Ba3Sr [Pmm2]
functional: PBEsol
a: 4.298 Å
lattice constant b: 7.062 Å
cell parameter along the c axis: 7.439 Å
volumetric mass density: 3.674 g/cm^3
mean nearest-neighbour distance: 4.288 Å

ZrTi2Pt3Si3 [P3m1]
functional: r2SCAN
a: 4.201 Å
cell parameter along the c axis: 10.34 Å
volumetric mass density: 8.998 g/cm^3
mean nearest-neighbour distance: 2.536 Å
minimum first-shell distance around Zr: 2.615 Å
longest Zr–neighbour distance in the first coordination sphere: 2.669 Å

PdCu2In [P4/mmm]
functional: r2SCAN
a: 3.899 Å
cell parameter along the c axis: 3.828 Å
volumetric mass density: 9.938 g/cm^3
mean nearest-neighbour distance: 2.732 Å

FeB [Cmcm], under biaxial strain of +1.2% in the (001) plane
functional: r2SCAN
a: 2.941 Å
lattice constant b: 7.685 Å
cell parameter along the c axis: 2.901 Å
volumetric mass density: 6.752 g/cm^3
mean nearest-neighbour distance: 1.963 Å
minimum first-shell distance around Fe: 2.154 Å
experimental value: FeB (Cmcm): a = 2.951, b = 7.564, c = 2.953 Å (powder, X-ray diffraction, on the paper's own axes); unstrained FeB (Pnma): density 6.75 g/cm³

wurtzite CdS, +1% strain applied along the [0001] axis
functional: r2SCAN
a: 4.151 Å
cell parameter along the c axis: 6.834 Å
volumetric mass density: 4.706 g/cm^3
mean nearest-neighbour distance: 2.547 Å
minimum first-shell distance around S: 2.547 Å
longest S–neighbour distance in the first coordination sphere: 2.555 Å
experimental value: unstrained CdS (hexagonal, P63mc): a = 4.136, c = 6.713 Å, density 4.82 g/cm³ (298 K)

MgCd₃S₄ [P4̄3m]
functional: r2SCAN
a: 5.822 Å
volumetric mass density: 4.121 g/cm^3
mean nearest-neighbour distance: 2.489 Å
average distance from S to its 4 nearest neighbors: 2.522 Å

HfSiO4 [I41/amd]
functional: r2SCAN
a: 6.556 Å
cell parameter along the c axis: 5.966 Å
volumetric mass density: 7.009 g/cm^3
mean nearest-neighbour distance: 1.704 Å
experimental value: a = 6.573, c = 5.964 Å (hafnon), density 6.97 g/cm³ (hafnon, calculated from X-ray cell, synthetic)

MnWF₆ [R3̄]
functional: PBEsol
remark: doubtful
a: 5.544 Å
cell parameter along the c axis: 14.10 Å

Sr₃GeO₅ [P4̄3m]
functional: r2SCAN
a: 5.303 Å
volumetric mass density: 4.625 g/cm^3
mean nearest-neighbour distance: 2.112 Å

PdPtNi₂GeSi [P4mm], -0.8% strain applied along the [110] axis
functional: r2SCAN
a: 3.565 Å
cell parameter along the c axis: 6.140 Å
volumetric mass density: 11.06 g/cm^3
mean nearest-neighbour distance: 2.346 Å
minimum first-shell distance around Pt: 2.468 Å
longest Pt–neighbour distance in the first coordination sphere: 3.040 Å

NbMoN [P4/nmm], under biaxial strain of -1% in the (001) plane
functional: r2SCAN
a: 3.060 Å
cell parameter along the c axis: 7.848 Å
volumetric mass density: 9.168 g/cm^3
mean nearest-neighbour distance: 2.169 Å
minimum first-shell distance around N: 2.162 Å
longest N–neighbour distance in the first coordination sphere: 2.290 Å
experimental value: unstrained NbMoN (P4/nmm): a = 3.095, c = 7.799 Å

NOF [P212121], at 4.5 GPa
functional: rVV10
a: 4.101 Å
lattice constant b: 3.426 Å
cell parameter along the c axis: 9.420 Å
volumetric mass density: 2.459 g/cm^3
volume change: -18.38 %
experimental value: NOF (solid) at ambient pressure: density 1.719 g/cm³ (solid, below melting point)

AuAgCl₆ [R3̄]
functional: HSE06
a: 6.386 Å
cell parameter along the c axis: 17.21 Å
volumetric mass density: 4.241 g/cm^3
mean nearest-neighbour distance: 2.387 Å
minimum first-shell distance around Ag: 2.728 Å
longest Ag–neighbour distance in the first coordination sphere: 2.728 Å

Al₈PAs₃Sb₄ [R3m]
functional: r2SCAN
a: 4.173 Å
cell parameter along the c axis: 81.98 Å
volumetric mass density: 3.863 g/cm^3
mean nearest-neighbour distance: 2.519 Å

TaNb₂Au₆ [R3̄m]
functional: r2SCAN
a: 8.063 Å
cell parameter along the c axis: 8.237 Å
volumetric mass density: 16.63 g/cm^3
mean nearest-neighbour distance: 2.702 Å
minimum first-shell distance around Au: 2.685 Å
longest Au–neighbour distance in the first coordination sphere: 3.022 Å

LiIBr₂ [P6₃/mmc]
functional: r2SCAN
a: 4.224 Å
cell parameter along the c axis: 16.32 Å
volumetric mass density: 3.867 g/cm^3
mean nearest-neighbour distance: 2.742 Å
minimum first-shell distance around Br: 2.726 Å
longest Br–neighbour distance in the first coordination sphere: 2.790 Å

GaAl₄P₂As₃ [I4̄m2]
functional: r2SCAN
a: 3.954 Å
cell parameter along the c axis: 27.97 Å
volumetric mass density: 3.526 g/cm^3
mean nearest-neighbour distance: 2.416 Å

BaCaAg2Te2F2 [P4mm], at 3 GPa
functional: r2SCAN
a: 4.283 Å
cell parameter along the c axis: 9.530 Å
volumetric mass density: 6.520 g/cm^3
mean nearest-neighbour distance: 2.659 Å
minimum first-shell distance around F: 2.406 Å
longest F–neighbour distance in the first coordination sphere: 2.631 Å

K2PbSb2 [Ibam]
functional: r2SCAN
a: 7.575 Å
lattice constant b: 14.48 Å
cell parameter along the c axis: 7.649 Å
volumetric mass density: 4.186 g/cm^3
mean nearest-neighbour distance: 3.194 Å
average distance from Sb to its 2 nearest neighbors: 2.931 Å

Y₂Se₃ [C2/m], under biaxial strain of -1.5% in the (001) plane
functional: HSE06
a: 6.989 Å
lattice constant b: 12.09 Å
cell parameter along the c axis: 7.095 Å
volumetric mass density: 4.861 g/cm^3
mean nearest-neighbour distance: 2.833 Å
minimum first-shell distance around Y: 2.828 Å
experimental value: unstrained Y2Se3 (Fddd): density 5.13 g/cm³

ZrTiTe₄ [P2/m], -1% strain applied along the [001] axis
functional: r2SCAN+D3(BJ)
a: 6.619 Å
lattice constant b: 3.895 Å
cell parameter along the c axis: 6.670 Å
volumetric mass density: 6.272 g/cm^3
mean nearest-neighbour distance: 2.801 Å
minimum first-shell distance around Zr: 2.862 Å
experimental value: ZrTiTe4 (P2/m): c = 6.55 Å (X-ray diffraction, on the paper's own axes)

Nb₂V₃Al [R3̄m], under biaxial strain of -2.4% in the (112̄0) plane
functional: r2SCAN
a: 4.851 Å
cell parameter along the c axis: 12.82 Å
volumetric mass density: 6.808 g/cm^3
mean nearest-neighbour distance: 2.579 Å
minimum first-shell distance around Nb: 2.828 Å
longest Nb–neighbour distance in the first coordination sphere: 3.223 Å

MgZr [P4/nmm]
functional: r2SCAN
a: 3.078 Å
cell parameter along the c axis: 9.717 Å
volumetric mass density: 4.168 g/cm^3
mean nearest-neighbour distance: 3.078 Å

Zn₅S₄Te [P3m1], -1% strain applied along the [11̄00] axis
functional: HSE06
a: 3.911 Å
cell parameter along the c axis: 32.34 Å
volumetric mass density: 4.488 g/cm^3
mean nearest-neighbour distance: 2.373 Å
minimum first-shell distance around Te: 2.548 Å
longest Te–neighbour distance in the first coordination sphere: 2.652 Å

Ba2Y2O5 [C2/m], -4.5% uniaxial strain along [100]
functional: r2SCAN
a: 11.79 Å
lattice constant b: 4.374 Å
cell parameter along the c axis: 7.041 Å
volumetric mass density: 5.765 g/cm^3
mean nearest-neighbour distance: 2.335 Å
minimum first-shell distance around Ba: 2.607 Å

In₄Ga₃P₃As₄ [R3m], +1.5% strain applied along the [0001] axis
functional: r2SCAN
a: 4.110 Å
cell parameter along the c axis: 72.02 Å
volumetric mass density: 5.018 g/cm^3
mean nearest-neighbour distance: 2.492 Å
minimum first-shell distance around As: 2.463 Å
longest As–neighbour distance in the first coordination sphere: 2.668 Å

Sr2Ru [Fm-3m]
functional: r2SCAN
a: 7.218 Å
volumetric mass density: 4.880 g/cm^3
mean nearest-neighbour distance: 3.126 Å
average distance from Ru to its 8 nearest neighbors: 3.126 Å

Mg3Zn2O5 [R-3m], -0.8% biaxial strain in the (0001) plane
functional: r2SCAN
a: 2.970 Å
cell parameter along the c axis: 36.69 Å
volumetric mass density: 5.043 g/cm^3
mean nearest-neighbour distance: 2.095 Å
minimum first-shell distance around O: 2.084 Å
longest O–neighbour distance in the first coordination sphere: 2.132 Å

Mg₄IrPtAl₂ [P6̄m2]
functional: r2SCAN
a: 4.325 Å
cell parameter along the c axis: 8.686 Å
volumetric mass density: 6.356 g/cm^3
mean nearest-neighbour distance: 2.676 Å

NbWMo4 [P3m1]
functional: r2SCAN
a: 4.496 Å
cell parameter along the c axis: 5.490 Å
volumetric mass density: 11.41 g/cm^3
mean nearest-neighbour distance: 2.735 Å

In₂GaAlP₄ [P3m1], at 8 GPa
functional: HSE06
a: 3.888 Å
cell parameter along the c axis: 12.90 Å
volumetric mass density: 4.426 g/cm^3
mean nearest-neighbour distance: 2.366 Å
minimum first-shell distance around Ga: 2.322 Å
longest Ga–neighbour distance in the first coordination sphere: 2.358 Å

γ-Ge₃N₄ [Fd3̄m], -1.5% strain applied along the [111] axis
functional: r2SCAN
a: 8.186 Å
volumetric mass density: 6.635 g/cm^3
mean nearest-neighbour distance: 1.911 Å
minimum first-shell distance around Ge: 1.871 Å
longest Ge–neighbour distance in the first coordination sphere: 1.985 Å
avg. transverse strain εT: 0.208 %
experimental value: unstrained Ge3N4 (Fd-3m): a = 8.213 Å (powder, X-ray diffraction); unstrained Ge3N4 (γ, spinel, Fd-3m): density 6.57 g/cm³